Calculated properties

PET-OMAD-S (machine-learned potential) run on TiTa (Cmmm), -2.4% uniaxial strain along [100], other dimensions held finished: lowest Γ-point phonon frequency excluding acoustic modes (imaginary reported as negative) = 29.82 1/cm
PET-OMat-S (machine-learned potential) run on CuPt-ordered InGaSb2 (R3m), -1% biaxial strain in the (11-20) plane finished: strain energy Es = 1.596 meV/atom, ⟨σ∥⟩ (tension positive) = -0.791 GPa
PET-MAD-S 1.6 (machine-learned potential) run on monoclinic Ga4Al2As5Sb (Pm) finished: lowest Γ-point phonon frequency excluding acoustic modes (imaginary reported as negative) = 53.36 1/cm
GFN1-xTB (tight binding) run on orthorhombic HfTi4N5 (Immm), at 12 GPa finished: V/N = 8.9 Å^3/atom
PBE run on FeCo2Au4 (R-3m) finished: ΔHf = 0.26 eV atom⁻¹
PBE run on cubic Sn3N4 (I-43d) finished: lowest Γ-point phonon frequency excluding acoustic modes (imaginary reported as negative) = 68.37 1/cm
PBE0@PBE run on WMoO6 (P21), +3% uniaxial strain along [010], other dimensions held finished: calculated band gap = 3.64 eV
MEAM (force field) run on rhombohedral NiFe (R-3m) finished: V/N = 11.5 Å^3/atom; vs experimental value: NiFe (P4/mmm): volume = 11.49 Å³/atom (diffraction)
PBEsol run on orthorhombic Hf4NbN5 (Immm) finished: V/N = 11.2 Å^3/atom
PET-OMAD-S (machine-learned potential) run on hexagonal TaInSe2 (P-6m2) finished: ΔHf = -0.67 eV atom⁻¹
PBE run on tetragonal CeAgCuGe2 (I-4m2), -1% biaxial strain in the (001) plane (remark: doubtful) finished: electronic DOS in a window of about ±0.2 eV centered on the Fermi energy = 1.512 states/eV per atom, spin polarisation of the electronic states near the Fermi level = 78.29 %
SevenNet-0 (machine-learned potential) run on monoclinic Ga4AlP5 (Cm) finished: V/N = 20.9 Å^3/atom
PBE run on tetragonal LiFeAs (P4/nmm) finished: electronic DOS in a window of about ±0.2 eV centered on the Fermi energy = 0.700 states/eV per atom, spin polarisation of the electronic states near the Fermi level = -32.59 %, maximum atom-resolved spin moment = 1.318 μ_B
AM05 run on monoclinic Ti5SnAs6 (C2/m) finished: electronic DOS in a window of about ±0.4 eV centered on the Fermi energy = 0.623 states/eV per atom
PBEsol run on SrMgHfTiO6 (F-43m), on the lattice of BaMgHfTiO6 finished: ⟨dNN⟩ = 2.137 Å, mean distance d_avg of the 12 nearest atoms from the Sr site = 2.834 Å
PBE run on PbSn3S4 (R-3m) finished: second-order elastic constant C44 = 44.96 GPa, ν (Hill average) = 0.251, longitudinal sound speed in the polycrystalline material = 4.152 km s⁻¹, isotropic aggregate VS = 2.393 km s⁻¹, θD from elastic constants = 267.7 K